DFT results

Q: What does PBEsol give for MgAl2HfO6 [R3]?
A: The bulk modulus is 187 GPa.

Task: estimate the r²SCAN0 result for the cadmium zinc tin arsenide CdZnSn₂As₄ [I-4] (at a pressure of 4.5 GPa).
Answer: volume 24.7 Å³ per atom

Task: estimate the r²SCAN+D3(BJ) result for Al2S2ClBr [Cm] (remark: without LO-TO splitting).
Answer: highest zone-center phonon 565 cm⁻¹

Q: What does PBEsol on HSE06 bands+SOC give for the gallium aluminum nitride Ga₃AlN₄ [P-43m] (remark: doubtful)?
A: The hole mobility at 300 K (mean over directions) is 52.39 cm²/(V s), the hole mobility at 300 K (along the stress) is 52.39 cm²/(V s) and the hole mobility at 300 K (across the stress, on average) is 52.39 cm²/(V s).

Q: What does HSE06 give for MnGa [Pm-3m]?
A: The density of states within about 0.2 eV of the Fermi level is 0.375 states/eV per atom, the spin polarisation near the Fermi level is -15.77 % and the largest spin moment on one atom is 4.266 μB.

Task: estimate the M11-L result for La3CaAu [Pm-3m] (remark: doubtful: the run may have ended in a false, metastable or unconverged electronic or spin state).
Answer: density of states within about 0.2 eV of the Fermi level 1.172 states/eV per atom

Task: estimate the r2SCAN result for AlGa₃O₁₀Si₂ [Pnn2].
Answer: density 4.117 g/cm³, mean distance to the nearest neighbour 1.715 Å, lattice constant a 7.957 Å, lattice constant b 8.069 Å, lattice constant c 5.684 Å and mean distance from Al to its 5 nearest neighbours 1.914 Å

Task: estimate the r2SCAN result for F₇HMgSrZn₂ [Amm2].
Answer: formation energy -2.84 eV per atom

Task: estimate the r2SCAN result for the copper mercury indium selenide CuHg₂InSe₄ [I-4] (biaxial ε∥ = +0.5%, (001) plane).
Answer: lowest optical phonon at the zone centre (negative if imaginary) 28.14 cm⁻¹

Q: What does PBEsol give for O₂S₃Sb₂Sr₂ [C2/m] (biaxial ε∥ = +2.4%, (001) plane)?
A: The energy relative to the unstrained cell is 8.010 meV/atom and the mean in-plane stress, positive in tension is 2.392 GPa.

Task: estimate the PET-OMAD-S (machine-learned potential) result for the Nb-W compound Nb₂W₃ [R-3m].
Answer: volume 16.3 Å³ per atom

Task: estimate the PBEsol result for the Sc-Ir-Ga compound Sc₃Ir₂Ga [P4/mmm].
Answer: bulk modulus 134 GPa

Q: What does PBEsol give for the strontium nickel oxide SrNi₄O₈ [R-3m]?
A: The formation energy is -1.20 eV per atom.

Task: estimate the PET-MAD-S 1.6 (machine-learned potential) result for As₃BGa₃N [Amm2].
Answer: lowest optical phonon at the zone centre (negative if imaginary) 79.83 cm⁻¹

Task: estimate the PBEsol result for SrAl₄O₇ (strontium dialuminate) [C2/c] (uniaxial [010] strain of -1%) (remark: without LO-TO splitting).
Answer: highest zone-center phonon 944 cm⁻¹

Task: estimate the BLYP result for the hafnium vanadium nitride Hf₃VN₄ [Pmmm].
Answer: magnetic moment 0.00 μB per atom

Q: What does vdW-DF3-opt1 give for Nb3Rh [P4/mmm]?
A: The volume is 16.5 Å³ per atom.
As measured, Nb3Rh (Pm-3n) has a volume of 16.73 Å³/atom (diffraction).

Q: What does SCAN give for CSi₇ [Pmm2] (uniaxial [010] strain of +1.2%)?
A: The energy relative to the unstrained cell is 1.668 meV/atom and the uniaxial stress, positive in tension is 2.542 GPa.

Q: What does PBEsol give for KRb2InCl6 [R-3] (remark: doubtful)?
A: The hole mass (harmonic mean over directions) is 2.896 m_e.

Task: estimate the r2SCAN result for the Ti-Ag compound TiAg [Pmma] (biaxial ε∥ = +2.4%, (010) plane).
Answer: volume 17.6 Å³ per atom
Measurements on unstrained TiAg (P4/mmm) find a volume of 17.17 Å³/atom (diffraction).

Task: estimate the HSE06 result for Cd₂MgS₂Se [Imm2].
Answer: computed smallest direct gap 2.422 eV

Q: What does WC give for VTa2Mo [P4/mmm]?
A: The density of states within about 0.2 eV of the Fermi level is 1.200 states/eV per atom and the mean Fermi velocity is 4.675 10⁵ m/s.

Task: estimate the LMBJ result for magnesium aluminate spinel (uniaxial [111] strain of -1.2%).
Answer: computed smallest direct gap 7.709 eV

Q: What does r2SCAN give for the Ta-Nb compound Ta₃Nb₄ [I4/mmm] (biaxial ε∥ = -1.5%, (110) plane)?
A: The strain normal to the (110) plane is 1.765 %.

Q: What does r2SCAN give for As₄BrKO₆ [P6/mmm]?
A: The volume is 18.1 Å³ per atom.
As measured, it has a volume of 17.86 Å³/atom (diffraction).

Task: estimate the HSE06+BSE result for KO2Cl [Cmcm].
Answer: binding energy of the lowest direct exciton 3.308 eV and energy of the lowest bright exciton 3.763 eV

Task: estimate the PBEsol result for Nb3Si5As [C2] (remark: without LO-TO splitting).
Answer: highest zone-center phonon 398 cm⁻¹

Task: estimate the r2SCAN result for Ba4Tl3InBi4 [Cm] (remark: doubtful).
Answer: mean electronic relative permittivity 14.12 and long-wavelength refractive index (mean over directions) 3.757

Task: estimate the PBEsol+DMFT result for the Ca-Rh compound Ca₂Rh [I4/mcm].
Answer: largest lasting moment of a d shell in the paramagnet 0.000 μB, largest instantaneous moment of a d shell 0.908 μB and mass enhancement of the quasiparticles 1.024

Task: estimate the vdW-DF3-opt2 result for AgMgNaS₄Sn [I-4].
Answer: volume 24.7 Å³ per atom

Q: What does HSE06 give for PSbSiZn [I2₁2₁2₁] (at the lattice parameters of ZnSiPAs)?
A: The computed band gap is 0.92 eV.

Q: What does SevenNet-0 (machine-learned potential) give for the Sc-Rh-Zn compound ScRhZn₄ [F-43m]?
A: The volume is 15.4 Å³ per atom.